Relaxed structures from a DFT study of C on La's site in LaAlO3 (R-3c)

They can include metastable forms and reference structures, such as a clean host or a free molecule. Learned potentials proposed many of the starting structures, and made any amorphous part.

A periodic cell (Al40CLa39O120, charge -1), relaxed in r2SCAN:
200
Lattice="-2.6844 -4.6495 13.1107 8.0532 7.7492 8.7405 -13.4219 1.5498 4.3702" pbc="T T T"
O 1.534 2.412 3.118
C -0.957 0.521 3.206
O -2.244 0.033 3.343
O -1.139 1.872 3.338
Al -13.41 1.54 4.41
Al -8.047 1.541 4.379
Al -2.761 1.598 4.483
O -4.154 0.816 5.325
O -2.681 3.195 5.32
O -9.469 0.847 5.396
O 2.681 3.152 5.381
La -2.598 -1.583 5.497
O 1.298 0.905 5.506
La 0.078 3.038 5.5
La -5.41 3.115 5.48
O -6.81 0.764 5.601
O -1.521 0.833 5.714
Al 0 -0.005 6.514
Al -10.774 0.016 6.565
Al -5.366 -0.02 6.554
Al 2.705 4.636 6.557
Al -2.669 4.652 6.555
O -3.897 -0.777 7.497
O 4.155 3.846 7.487
O -6.575 3.891 7.515
O -1.212 3.853 7.492
La 5.398 6.17 7.615
O -6.589 -0.887 7.733
O -1.224 -0.866 7.742
O -10.601 1.498 7.703
La -8.072 1.529 7.655
O -5.312 1.494 7.697
La -2.668 1.535 7.722
O -3.89 3.747 7.707
O -9.25 3.769 7.728
O 1.469 3.751 7.708
O 0.043 1.478 7.764
O 2.746 6.122 7.761
Al -2.676 -1.556 8.739
Al -10.776 3.065 8.713
Al -5.355 3.087 8.741
Al 0.011 3.09 8.748
O 6.565 6.991 9.644
O -4.143 -2.221 9.748
O -0.018 4.701 9.74
O 5.255 4.678 9.749
La -10.827 0.043 9.756
O -8.058 0.037 9.775
La -5.374 -0.005 9.832
O -2.708 0.045 9.775
La 0.021 -0.011 9.817
O -6.809 2.411 9.752
O -1.457 2.437 9.778
La -8.059 4.616 9.814
La 2.695 4.622 9.823
O -5.364 4.678 9.775
La -2.677 4.656 9.84
O 1.255 7.07 9.778
O -13.483 -0.029 9.865
O -1.45 -2.34 9.956
O -9.485 2.319 9.968
O -4.139 2.296 9.985
O 1.241 2.341 9.996
O -1.434 6.962 9.963
O 3.966 7.06 10.06
Al -8.045 1.537 10.919
Al -2.677 1.539 10.946
Al 5.441 6.14 10.882
Al -5.359 6.19 10.926
Al 0.002 6.183 10.92
O -11.964 0.747 11.893
O -6.577 0.775 11.879
O -1.203 0.787 11.875
O -3.896 5.43 11.885
O 1.47 5.405 11.867
La -2.658 -1.57 11.998
La -13.405 -1.541 12.008
La -8.08 -1.544 11.996
La -10.731 3.063 11.998
La -5.369 3.111 12.032
La 0.008 3.089 12.031
O -5.346 7.712 12.026
La 2.61 7.715 12.02
La -2.698 7.752 12.044
O -10.695 -1.632 12.121
O -5.352 -1.606 12.081
O -3.888 0.642 12.125
O -9.268 0.673 12.102
O 1.478 0.682 12.096
O -7.993 3.038 12.084
O -2.668 3.039 12.098
O 2.78 3.076 12.074
O -6.585 5.332 12.101
O -1.213 5.297 12.079
O 4.172 5.476 12.143
O 0.051 7.681 12.09
Al -10.732 -0.012 13.112
Al -5.365 -0.013 13.12
Al 0.01 -0.009 13.112
Al -8.045 4.637 13.107
Al -2.679 4.641 13.118
Al 2.704 4.666 13.12
O -2.663 -2.989 14.024
La -5.381 -3.111 14.084
O -8.085 -3.036 14.103
O -12.184 -0.684 14.149
O -6.828 -0.675 14.132
O -1.469 -0.615 14.139
O -10.775 1.592 14.131
O -5.386 1.589 14.138
O 0.012 1.594 14.124
O -9.5 3.938 14.118
O -4.136 3.972 14.138
O 1.239 3.959 14.126
O -2.665 6.217 14.145
La -8.057 1.548 14.196
La 2.696 1.548 14.199
La -2.671 1.558 14.198
La -0.02 6.195 14.219
O 2.616 6.231 14.157
La -5.321 6.284 14.239
O -4.035 8.459 14.176
O -1.446 3.835 14.335
O -6.821 3.867 14.348
O 3.929 3.88 14.336
O -4.17 -0.855 14.416
O -9.505 -0.771 14.361
Al -13.413 -1.56 15.296
Al -8.035 -1.565 15.293
Al -2.605 -1.586 15.256
Al -10.718 3.093 15.292
Al -5.358 3.108 15.294
Al 0.009 3.077 15.292
O -6.526 -2.391 16.21
O -9.275 2.293 16.244
O -3.905 2.28 16.24
O -6.663 6.795 16.216
O -11.949 -2.333 16.254
O 1.469 2.338 16.253
O -1.22 6.961 16.258
O -14.65 -2.433 16.409
La -10.752 -0.01 16.396
La 0.028 -0.034 16.39
La -5.385 0.059 16.382
O -1.23 2.141 16.433
La -2.686 4.649 16.395
La 2.688 4.644 16.38
O 5.405 4.604 16.439
La -8.024 4.652 16.396
O -3.884 6.808 16.441
O -9.257 -2.443 16.459
O -2.757 -0.176 16.529
O -13.403 -0.054 16.459
O -7.995 -0.084 16.48
O -6.598 2.218 16.458
O -5.303 4.558 16.486
O 0.01 4.572 16.464
Al -8.053 1.54 17.488
Al -2.689 1.513 17.49
Al 2.693 1.544 17.472
Al -5.367 6.24 17.453
Al -0.008 6.193 17.49
O -10.728 -1.512 18.506
O -9.508 0.858 18.5
O -4.145 0.918 18.537
O 1.231 0.884 18.506
O -8.088 3.137 18.503
O -2.678 3.149 18.474
O 2.682 3.137 18.497
O -6.811 5.481 18.509
O -1.45 5.534 18.521
La -13.474 -1.636 18.615
La -5.354 3.128 18.574
La 0.002 3.086 18.562
O -12.194 0.746 18.699
O -6.828 0.77 18.727
O -1.451 0.762 18.728
O -4.124 5.417 18.712
O 1.228 5.397 18.704
Al 2.692 4.639 19.642
Al -10.745 -0.011 19.662
Al -8.045 4.636 19.669
Al -2.673 4.646 19.657
O -1.219 3.842 20.608
O -6.594 3.86 20.628
O 4.139 3.889 20.612
O -10.723 1.504 20.808
La -8.046 1.548 20.771
La -2.683 1.543 20.759
O -3.902 3.747 20.808
O -9.273 3.769 20.821
O 1.462 3.754 20.814
O -5.338 1.475 20.855
Al -5.356 3.09 21.853
Al 0.013 3.095 21.858
O -6.812 2.412 22.869
La -2.688 4.645 22.936
O -5.365 4.685 22.869
O -9.502 2.283 23.047
La -8.028 4.64 22.962

A periodic cell (Al16CLa15O48, charge -1), relaxed in r2SCAN with forces of up to 0.18 eV/Å left:
80
Lattice="-5.3688 3.0997 8.7405 -5.3688 -3.0997 -8.7405 0 -6.1993 8.7405" pbc="T T T"
Al -5.351 -3.09 -8.694
C -5.862 -2.552 -5.261
Al -5.361 -6.142 -4.393
Al -2.709 -1.566 -4.407
O -4.127 -2.129 -3.288
O -5.307 -4.689 -3.231
O -6.9 -2.414 -3.136
Al -5.363 -3.107 -2.237
La -5.328 -6.186 -1.151
O -3.878 -3.792 -1.222
La -2.656 -1.567 -1.097
O -6.578 -4.036 -1.005
La -8.075 -1.575 -1.041
O -5.443 -1.599 -1.033
O -5.181 -7.6 0.889
O -4.126 -5.133 1.038
O -7.972 -3.075 1.036
O -2.557 -3.006 0.969
La -5.37 -3.026 1.07
O -9.392 -0.829 1.06
O -6.759 -0.665 1.075
O -1.453 -0.591 1.072
O -4.107 -0.81 1.171
O -6.833 -5.591 1.285
Al -5.199 -6.139 2.061
Al -8.096 -1.521 2.201
Al -2.64 -1.532 2.204
O -3.785 -6.829 3.084
O -3.976 -2.545 3.23
O -1.329 -2.408 3.211
O -6.625 -2.333 3.188
O -6.252 -7.652 3.256
La -8.066 -4.597 3.269
La -2.623 -4.625 3.258
O -9.297 -2.476 3.279
O -7.972 -0.045 3.334
La -5.41 -0.04 3.277
O -5.505 -4.858 3.41
O -2.874 -0.099 3.437
Al -5.374 -3.117 4.371
Al -2.839 1.467 4.487
O -7.834 -6.174 5.268
O -2.613 -6.137 5.375
La -2.628 -1.583 5.439
La -8.129 -1.491 5.398
O -5.261 -1.479 5.355
La -5.303 -6.194 5.531
O -9.451 -3.944 5.508
O -4.11 -3.914 5.546
O -1.409 -3.772 5.46
O -6.789 -3.689 5.48
O -4.221 1.004 5.497
O -6.852 0.716 5.587
Al -8.028 -4.65 6.533
Al -2.673 -4.645 6.549
Al -5.384 -0.008 6.568
O -3.894 -0.73 7.528
O -9.293 -5.625 7.552
O -3.932 -5.568 7.648
O -6.607 -5.384 7.559
O -1.247 -5.384 7.566
La -5.369 -3.079 7.648
O -8.146 -3.175 7.744
O -2.743 -3.162 7.727
O -6.584 -0.974 7.652
O -5.483 1.466 7.77
Al -5.362 -6.197 8.739
Al -8.028 -1.534 8.723
Al -2.682 -1.565 8.752
La -8.055 -4.706 9.847
La -2.697 -4.697 9.761
O -5.274 -4.596 9.754
O -4.141 -2.157 9.793
O -6.821 -2.388 9.936
La -5.374 0.1 9.894
Al -5.338 -3.096 10.916
O -3.753 -3.834 11.874
O -6.508 -4.026 12.079
O -5.391 -1.619 12.093
La -5.431 -3.05 14.225

A periodic cell (Al16CLa15O48, charge -1), relaxed in r2SCAN with forces of up to 0.23 eV/Å left:
80
Lattice="-5.3688 3.0997 8.7405 -5.3688 -3.0997 -8.7405 0 -6.1993 8.7405" pbc="T T T"
Al -5.377 -3.113 -8.699
C -4.742 -3.45 -4.962
Al -8 -1.577 -4.415
O -4.976 -4.254 -3.867
O -6.765 -2.228 -3.172
O -4.037 -1.933 -3.041
Al -5.36 -2.968 -2.195
O -6.641 -4.112 -1.365
O -4.025 -3.932 -1.248
La -5.361 -6.242 -1.069
La -8.077 -1.543 -1.132
La -2.683 -1.497 -1.075
O -5.538 -1.662 -0.871
O -7.797 -3.052 0.898
O -2.659 -3.047 0.932
O -9.349 -0.875 0.939
O -5.259 -7.673 0.96
O -6.707 -5.451 1.023
O -1.417 -0.725 1.02
O -4.056 -5.301 1.12
La -5.333 -3.125 1.101
O -4.045 -0.741 1.094
O -6.78 -0.551 1.321
Al -8.123 -1.657 2.107
Al -5.375 -6.259 2.19
Al -2.632 -1.534 2.171
O -9.415 -2.714 2.969
O -6.793 -6.946 3.18
La -8.055 -4.717 3.215
La -2.71 -4.64 3.233
O -1.402 -2.5 3.204
O -4.061 -2.422 3.15
O -3.976 -6.815 3.303
O -5.512 -4.652 3.297
O -6.792 -2.253 3.326
O -2.817 -0.076 3.348
La -5.314 -0.009 3.255
O -8.73 -0.234 3.567
Al -5.36 -3.096 4.347
Al -2.749 -7.665 4.421
O -8.028 -6.099 5.343
O -2.419 -6.06 5.333
La -5.431 -6.191 5.387
O -3.98 -3.881 5.392
O -9.383 -3.742 5.441
O -5.239 -1.514 5.378
La -2.65 -1.513 5.376
O -6.786 0.671 5.382
La -7.93 -1.63 5.539
O -4.054 0.892 5.493
O -6.659 -3.787 5.567
O -1.263 -3.566 5.583
Al -8.059 -4.653 6.547
Al -2.672 -4.623 6.532
Al -5.361 -0.014 6.522
O -4.059 -5.583 7.479
O -9.429 -5.521 7.525
O -6.749 -5.479 7.648
O -1.347 -5.383 7.638
O -6.667 -0.936 7.571
O -3.99 -0.745 7.615
O -5.507 1.5 7.632
O -8.123 -3.184 7.733
O -2.846 -3.185 7.733
La -5.317 -3.135 7.661
Al -5.388 -6.192 8.745
Al -8.06 -1.569 8.716
Al -2.672 -1.568 8.686
O -5.24 -4.559 9.674
La -8.139 -4.68 9.838
La -5.429 0.041 9.769
La -2.599 -4.71 9.882
O -6.744 -2.331 9.858
O -4.053 -2.151 9.908
Al -5.39 -3.138 10.899
O -6.784 -4.2 11.856
O -4.05 -3.924 11.969
O -5.54 -1.759 12.18
Al -5.361 -0.071 12.964
La -5.331 -3.132 14.214

A periodic cell (Al16CLa15O48, charge -3), relaxed in r2SCAN with forces of up to 0.11 eV/Å left:
80
Lattice="-5.3688 3.0997 8.7405 -5.3688 -3.0997 -8.7405 0 -6.1993 8.7405" pbc="T T T"
C -5.772 -4.099 -6.141
Al -8.019 -1.567 -4.387
Al -2.732 -1.575 -4.39
O -6.783 -2.4 -3.26
O -5.204 -4.735 -3.159
O -3.979 -2.215 -3.146
Al -5.375 -3.098 -2.244
La -5.381 -6.183 -1.078
O -6.715 -3.949 -1.134
La -2.693 -1.557 -1.107
La -8.036 -1.544 -1.117
O -5.542 -1.515 -1.127
O -4.045 -3.734 -0.992
Al -2.689 -4.643 0.003
O -9.242 -0.834 0.868
O -5.216 -7.688 1.008
O -6.716 -5.521 1.001
O -4.027 -0.907 0.981
O -7.875 -3.103 1.123
La -5.393 -3.115 1.085
O -2.555 -3.121 1.134
O -4.039 -5.331 1.153
O -6.663 -0.697 1.154
O -1.36 -0.734 1.18
Al -5.375 -6.249 2.2
Al -8.074 -1.515 2.208
Al -2.782 -1.537 2.186
O -6.788 -6.938 3.217
O -5.538 -4.622 3.247
O -4 -2.432 3.246
O -2.995 0.027 3.249
La -8.037 -4.66 3.288
La -2.697 -4.664 3.273
O -9.246 -2.524 3.318
O -6.65 -2.194 3.346
O -1.324 -2.13 3.291
O -8.069 0.021 3.255
La -5.435 0.029 3.289
O -3.987 -6.785 3.357
Al -10.698 -3.082 4.396
Al -5.366 -3.097 4.386
La -5.377 -6.286 5.402
O -9.435 -4.035 5.405
O -4.067 -4.034 5.381
La -8.115 -1.506 5.4
La -2.63 -1.474 5.433
O -6.707 0.672 5.396
O -7.863 -6.197 5.505
O -2.502 -6.21 5.488
O -1.395 -3.751 5.476
O -6.739 -3.747 5.526
O -5.162 -1.56 5.503
O -4.045 0.889 5.532
Al -8.061 -4.63 6.565
Al -2.717 -4.64 6.555
Al -5.374 0.007 6.575
O -9.419 -5.489 7.554
O -4.046 -5.516 7.574
O -8.259 -3.059 7.61
O -2.884 -3.07 7.613
O -6.736 -0.854 7.572
O -5.558 1.597 7.625
O -1.376 -5.313 7.746
La -5.386 -3.072 7.664
O -4.021 -0.639 7.727
O -6.727 -5.26 7.769
Al -5.368 -6.179 8.739
Al -2.706 -1.539 8.746
Al -10.7 -6.168 8.759
O -6.73 -2.478 9.739
La -8.126 -4.699 9.891
O -5.15 -4.663 9.874
La -2.618 -4.659 9.915
O -4.014 -2.244 9.909
La -5.339 0.15 9.93
Al -5.371 -3.08 10.922
O -6.713 -3.935 11.964
O -5.57 -1.515 12.009
O -4.051 -3.724 12.137
La -5.368 -3.11 14.203

A periodic cell (Al40CLa39O120, charge -3), relaxed in r2SCAN with forces of up to 0.13 eV/Å left:
200
Lattice="-2.6844 -4.6495 13.1107 8.0532 7.7492 8.7405 -13.4219 1.5498 4.3702" pbc="T T T"
La -5.416 0.02 3.293
O -3.003 0.007 3.271
O 1.427 2.503 3.297
Al -2.658 1.532 4.361
Al -8.064 1.556 4.382
La -2.615 -1.469 5.419
O -6.746 0.643 5.429
La -0.016 2.987 5.393
O -1.457 0.71 5.545
O -9.38 0.865 5.503
O -4.089 0.913 5.504
O -7.873 3.098 5.477
La -5.355 3.088 5.473
O -2.553 3.111 5.486
O 2.845 3.097 5.465
O 1.347 0.908 5.575
Al -0.002 -0.003 6.503
Al -10.759 0.028 6.576
Al -5.362 0 6.564
Al -2.689 4.647 6.562
Al 2.662 4.637 6.552
O -6.64 -0.909 7.635
O -1.293 -0.882 7.64
O -10.729 1.546 7.649
La -2.677 1.55 7.639
La 5.366 6.19 7.64
O -9.299 -0.663 7.661
O -3.976 -0.639 7.694
La -8.091 1.547 7.655
O -0.161 1.549 7.667
O -5.538 1.555 7.659
O 1.407 3.736 7.654
O -9.328 3.768 7.652
O -3.969 3.752 7.655
O -6.647 4.023 7.676
O -1.285 4.014 7.676
O 4.075 4.005 7.659
Al -2.684 -1.543 8.739
Al -10.783 3.065 8.729
Al -0.007 3.094 8.739
Al -8.056 -1.548 8.752
Al -5.376 3.101 8.755
O -1.383 -2.442 9.777
La -10.803 0.049 9.768
O -7.869 0 9.846
La -5.364 0.008 9.845
O -2.524 0.006 9.843
La -0.008 -0.006 9.817
O -9.441 2.21 9.839
O -4.104 2.197 9.838
O 1.263 2.181 9.835
La -8.076 4.636 9.839
La -2.697 4.647 9.845
O 0.163 4.639 9.847
La 2.675 4.629 9.824
O -5.208 4.654 9.848
O -1.413 6.816 9.809
O 3.946 6.829 9.787
O 1.268 7.105 9.842
O -4.072 -2.21 9.878
O -13.273 -0.089 9.948
O -6.774 2.466 9.866
O -1.417 2.464 9.857
O 6.656 7.018 9.897
Al 2.673 1.543 10.933
Al -8.056 1.55 10.937
Al -2.693 1.554 10.936
Al -5.378 6.207 10.942
Al -0.005 6.196 10.927
Al 5.261 6.202 10.93
Al -5.38 -3.106 10.951
O -10.918 -1.553 12.03
La -2.692 -1.556 12.041
La -13.427 -1.526 12.018
La -8.056 -1.548 12.026
O -5.547 -1.544 12.018
O -0.181 -1.534 12.004
O -9.331 0.645 12.015
O 1.408 0.636 12.019
O -3.97 0.651 12.009
O -6.648 0.918 12.049
O -1.281 0.924 12.046
La -10.749 3.087 12.011
O -8.215 3.103 12.036
O -2.854 3.11 12.021
La -0.01 3.102 12.031
O 2.498 3.101 12.02
O -6.677 5.31 11.997
O -1.278 5.293 12.016
O 4.072 5.273 12.012
O -3.955 5.564 12.02
O 1.401 5.563 12.039
O -5.545 7.78 11.992
La -2.683 7.76 12.017
O -0.164 7.757 12.002
O -4.026 -3.785 12.09
O -12.032 0.903 12.073
La -5.381 3.137 12.055
Al -10.737 -0.003 13.111
Al -5.375 0.001 13.12
Al -0.007 -0.012 13.119
Al -8.059 4.66 13.124
Al -2.699 4.656 13.127
Al 2.679 4.655 13.123
O -3.889 8.458 13.987
O -2.541 -3.028 14.099
O -7.874 -3.106 14.22
O -9.454 -0.921 14.176
O -4.088 -0.882 14.177
O -12.128 -0.658 14.245
O -6.778 -0.635 14.234
O -1.408 -0.63 14.228
O -10.57 1.536 14.227
La -2.698 1.538 14.221
O 0.176 1.549 14.211
La 2.68 1.548 14.21
La -8.056 1.55 14.215
O -5.215 1.557 14.215
O -6.798 3.738 14.212
O -1.401 3.734 14.191
O 3.935 3.712 14.192
O -9.48 3.997 14.22
O -4.077 3.987 14.235
O 1.27 4.018 14.223
O -7.968 6.192 14.219
O -2.513 6.191 14.221
La -0.024 6.22 14.224
O 2.87 6.195 14.217
La -5.287 -3.124 14.298
La -5.348 6.342 14.295
Al -2.693 -1.601 15.314
Al -13.434 -1.541 15.302
Al -8.058 -1.549 15.299
Al -5.368 3.115 15.306
Al 0.004 3.099 15.302
C -5.781 8.293 15.716
O -14.767 -2.408 16.289
O -9.372 -2.438 16.362
O -4.07 -2.304 16.373
O -12.06 -2.198 16.443
O -6.7 -2.179 16.447
La -10.764 -0.017 16.407
O -8.248 0.013 16.385
La -5.356 -0.026 16.398
O -2.84 0.016 16.378
La -0.014 -0.018 16.392
O -6.653 2.199 16.387
O -1.266 2.188 16.386
O -9.332 2.477 16.416
O -3.964 2.456 16.421
O 1.422 2.472 16.403
La -8.054 4.639 16.388
O -5.538 4.647 16.422
La -2.673 4.64 16.39
O -0.154 4.641 16.4
La 2.694 4.666 16.382
O 5.195 4.661 16.377
O -6.685 7.134 16.372
O -3.858 6.748 16.451
Al -16.072 -3.076 17.497
Al -8.061 1.548 17.486
Al -2.684 1.534 17.491
Al 2.683 1.553 17.481
Al -5.332 6.207 17.515
O -6.817 5.572 18.537
O -12.153 0.626 18.558
O -6.796 0.636 18.568
O -1.426 0.614 18.562
O -9.475 0.916 18.59
O -4.108 0.914 18.592
O 1.267 0.915 18.59
O -7.89 3.095 18.587
La -5.374 3.096 18.571
O -2.503 3.084 18.593
La 0.003 3.102 18.578
O 2.853 3.098 18.578
O -4.115 5.24 18.595
O 1.284 5.291 18.556
O -1.414 5.561 18.598
La -13.498 -1.618 18.654
Al -10.749 -0.002 19.669
Al -8.059 4.665 19.658
Al -2.688 4.653 19.676
O -0.191 1.55 20.749
O 1.375 3.73 20.721
La -2.691 1.53 20.751
O -10.906 1.564 20.752
La -8.064 1.55 20.767
O -5.55 1.555 20.755
O -9.32 3.742 20.754
O -3.947 3.72 20.763
O -6.634 4.033 20.76
O -1.283 4.024 20.791
Al -5.37 3.101 21.848
Al -0.003 3.107 21.852
O -9.47 2.188 22.926
O -6.791 2.466 22.942
La -2.69 4.651 22.938
O -5.193 4.641 22.952
La -8.055 4.661 22.952

A periodic cell (Al16CLa15O48, charge -3), relaxed in r2SCAN with forces of up to 0.16 eV/Å left:
80
Lattice="-5.3688 3.0997 8.7405 -5.3688 -3.0997 -8.7405 0 -6.1993 8.7405" pbc="T T T"
Al -5.374 -3.104 -8.693
C -5.715 -2.049 -4.901
Al -5.378 -6.153 -4.39
O -5.247 -4.702 -3.213
O -6.829 -2.389 -3.228
O -3.903 -2.243 -3.076
Al -5.347 -3.127 -2.22
La -5.371 -6.209 -1.132
O -6.671 -4.037 -1.111
O -3.99 -3.817 -1.064
La -8.067 -1.553 -1.085
O -5.529 -1.614 -1.051
La -2.669 -1.571 -1.083
Al -5.37 -0.013 -0.027
O -5.223 -7.646 0.939
O -2.519 -3.09 1.028
O -9.382 -0.884 0.997
O -1.445 -0.681 1.043
O -6.829 -5.566 1.149
O -4.113 -5.238 1.106
O -7.906 -3.087 1.059
La -5.374 -3.082 1.078
O -4.084 -0.888 1.073
O -6.743 -0.662 1.114
Al -5.324 -6.196 2.13
Al -8.1 -1.528 2.198
Al -2.652 -1.537 2.197
O -3.867 -6.802 3.19
O -9.329 -2.516 3.233
O -4.013 -2.501 3.188
O -6.638 -7.218 3.258
O -5.549 -4.705 3.294
La -8.066 -4.628 3.275
La -2.665 -4.633 3.265
O -1.384 -2.376 3.283
O -6.674 -2.27 3.271
O -8.045 -0.031 3.304
La -5.43 -0.036 3.264
O -2.97 -0.049 3.326
Al -8.073 1.51 4.347
Al -5.373 -3.125 4.365
Al -2.774 1.515 4.376
La -5.354 -6.354 5.371
O -7.941 -6.168 5.379
O -2.526 -6.183 5.397
O -9.454 -3.969 5.449
O -4.062 -3.963 5.434
La -8.138 -1.492 5.401
O -5.175 -1.528 5.397
La -2.611 -1.541 5.381
O -1.391 -3.762 5.512
O -6.779 -3.7 5.506
O -6.718 0.678 5.457
O -4.108 0.946 5.503
Al -8.056 -4.659 6.54
Al -2.705 -4.67 6.542
Al -5.363 -0.024 6.549
O -9.367 -5.592 7.571
O -3.974 -5.596 7.597
O -1.297 -5.363 7.622
La -5.38 -3.135 7.621
O -6.66 -0.972 7.581
O -3.961 -0.683 7.62
O -6.687 -5.354 7.654
O -8.23 -3.161 7.697
O -2.854 -3.158 7.7
O -5.519 1.49 7.696
Al -8.058 -1.576 8.729
Al -2.715 -1.566 8.736
La -2.649 -4.741 9.845
O -5.196 -4.629 9.769
O -6.807 -2.464 9.84
O -4.139 -2.135 9.84
La -8.112 -4.712 9.879
La -5.377 0.093 9.887
Al -5.367 -3.106 10.901
O -6.603 -4.027 11.995
O -3.919 -3.769 11.958
O -5.503 -1.597 12.06
La -5.394 -3.089 14.207

A periodic cell (Al40CLa39O120, charge -3), relaxed in r2SCAN:
200
Lattice="-2.6844 -4.6495 13.1107 8.0532 7.7492 8.7405 -13.4219 1.5498 4.3702" pbc="T T T"
Al 0.001 0.013 0.052
O 1.506 2.541 3.199
O -2.978 -0.006 3.298
O -1.273 2.139 3.282
C -0.358 1.09 3.822
Al -2.783 1.528 4.393
Al -8.059 1.551 4.374
La -2.596 -1.518 5.383
La 0.019 2.96 5.378
O -2.592 3.118 5.432
O 2.847 3.117 5.434
O -6.796 0.635 5.463
O -1.482 0.71 5.521
O -9.451 0.895 5.462
O -4.151 0.939 5.482
O -7.888 3.106 5.461
La -5.38 3.115 5.479
Al 0.022 -0.01 6.527
Al 2.675 4.641 6.543
Al -10.78 0.038 6.577
Al -5.375 -0.002 6.557
O -6.635 -0.927 7.639
O -1.293 -0.891 7.631
O -9.314 -0.669 7.641
O -3.957 3.738 7.647
O 1.424 3.735 7.648
O -6.625 4.02 7.65
O 4.101 3.988 7.633
O -3.964 -0.632 7.657
O -5.538 1.546 7.668
O -0.157 1.524 7.685
O -10.717 1.553 7.664
La -8.09 1.552 7.656
La -2.675 1.552 7.655
O -9.289 3.765 7.659
O -1.291 3.997 7.66
La 5.38 6.195 7.657
Al -8.06 -1.548 8.748
Al -2.687 -1.54 8.723
Al -10.754 3.075 8.729
Al -5.367 3.102 8.747
Al 0.004 3.098 8.727
O 6.582 7.061 9.737
O -1.406 -2.444 9.816
O -4.101 -2.174 9.839
O -7.869 0.011 9.823
La -5.366 0.009 9.835
O -2.523 0.016 9.823
La 0.005 -0.004 9.815
La -10.81 0.073 9.773
O -9.389 2.238 9.831
O -4.096 2.195 9.842
O 1.266 2.193 9.845
O -1.419 2.479 9.845
La -8.07 4.635 9.828
O -5.198 4.661 9.828
La -2.683 4.654 9.827
O 0.162 4.654 9.819
La 2.703 4.655 9.828
O -1.415 6.833 9.817
O 3.939 6.841 9.826
O 1.261 7.116 9.83
O -13.285 -0.059 9.933
O -6.755 2.479 9.865
O -11.954 2.41 10.04
Al -5.37 -3.101 10.929
Al -8.041 1.552 10.928
Al -2.679 1.554 10.932
Al -5.365 6.203 10.935
Al -0.009 6.199 10.914
Al 5.401 6.225 10.943
O -3.952 -3.752 11.994
O -10.897 -1.571 12.049
O -5.527 -1.558 12.035
La -2.68 -1.562 12.002
La -13.419 -1.531 12.005
La -8.055 -1.545 12.015
O -0.168 -1.549 12.021
O -9.326 0.638 12.004
O -3.937 0.624 12.029
O 1.431 0.622 12.012
O -6.627 0.903 12.018
O -1.247 0.933 12.003
La -10.732 3.092 12.021
La -5.375 3.121 12.033
O -2.851 3.1 12.032
La 0.003 3.11 12.01
O 2.509 3.087 12.042
O -6.634 5.287 12.011
O -1.274 5.286 12.004
O 4.066 5.274 11.984
O 1.398 5.549 12.017
O -3.947 5.561 12.013
O -0.161 7.746 12.01
La 2.648 7.728 12.007
O -5.516 7.752 12.008
La -2.698 7.762 12.035
O -12.043 0.864 12.091
O -8.19 3.087 12.055
Al -10.737 -0.008 13.115
Al -5.371 -0.008 13.122
Al 0.003 0.003 13.102
Al -8.046 4.656 13.118
Al -2.699 4.666 13.115
Al 2.685 4.659 13.113
O -2.538 -2.988 14.07
O -4.029 8.398 14.108
La -5.312 -3.168 14.236
O -7.885 -3.091 14.189
O -9.468 -0.908 14.204
O -12.135 -0.646 14.248
O -6.805 -0.603 14.211
O -1.436 -0.567 14.17
O -10.562 1.553 14.205
La -8.051 1.559 14.213
O -5.209 1.571 14.189
La -2.686 1.574 14.204
O 0.182 1.575 14.181
La 2.692 1.557 14.199
O 3.951 3.74 14.2
O -6.789 3.751 14.222
O -1.413 3.754 14.196
O -9.465 4.025 14.232
O -4.107 4.035 14.214
O 1.268 4.038 14.22
O -7.92 6.207 14.175
O -2.523 6.208 14.199
La -0.027 6.219 14.216
O 2.863 6.211 14.189
O -4.14 -0.908 14.26
La -5.376 6.315 14.278
Al -2.632 -1.521 15.232
Al -13.418 -1.548 15.306
Al -8.045 -1.55 15.29
Al -10.732 3.101 15.303
Al -5.362 3.118 15.297
Al 0.006 3.11 15.293
O -14.701 -2.458 16.348
O -9.319 -2.462 16.383
O -12.007 -2.197 16.401
O -6.621 -2.175 16.372
La -10.75 -0.011 16.399
O -8.218 -0.005 16.404
La -5.369 0.022 16.395
O -2.842 0 16.364
La 0.017 0.007 16.393
O -6.627 2.178 16.386
O -1.263 2.186 16.363
O -9.316 2.458 16.395
O -3.942 2.45 16.377
O 1.427 2.464 16.382
O -5.504 4.63 16.418
O -0.158 4.637 16.407
O 5.205 4.649 16.395
La -8.031 4.689 16.385
La -2.688 4.666 16.396
La 2.699 4.664 16.376
O -3.927 6.796 16.381
O -6.731 6.957 16.39
Al -2.678 1.538 17.474
Al -8.056 1.558 17.483
Al 2.694 1.557 17.48
Al -5.37 6.259 17.468
La -13.487 -1.605 18.64
O -12.17 0.64 18.577
O -6.805 0.655 18.587
O -1.396 0.673 18.556
O -9.48 0.92 18.578
O -4.117 0.929 18.566
O 1.276 0.918 18.574
O -7.897 3.106 18.57
La -5.366 3.132 18.567
O -2.519 3.108 18.558
La 0.001 3.094 18.57
O 2.85 3.113 18.552
O -4.093 5.295 18.573
O 1.269 5.296 18.577
O -6.776 5.544 18.597
O -1.413 5.578 18.592
Al -10.746 0.005 19.666
Al -5.367 -0.005 19.656
Al -8.049 4.659 19.668
Al -2.68 4.662 19.662
La -2.683 1.516 20.727
O -9.313 3.739 20.749
O -3.943 3.721 20.743
O 1.418 3.724 20.741
O -5.528 1.543 20.761
O -0.161 1.54 20.761
O -10.883 1.562 20.756
La -8.047 1.559 20.764
O -6.633 4.003 20.764
O -1.26 4.004 20.752
Al -5.362 3.1 21.847
Al 0.005 3.102 21.847
O -9.463 2.195 22.938
O -6.782 2.465 22.944
O -5.196 4.65 22.939
La -2.69 4.65 22.936
La -8.046 4.652 22.964
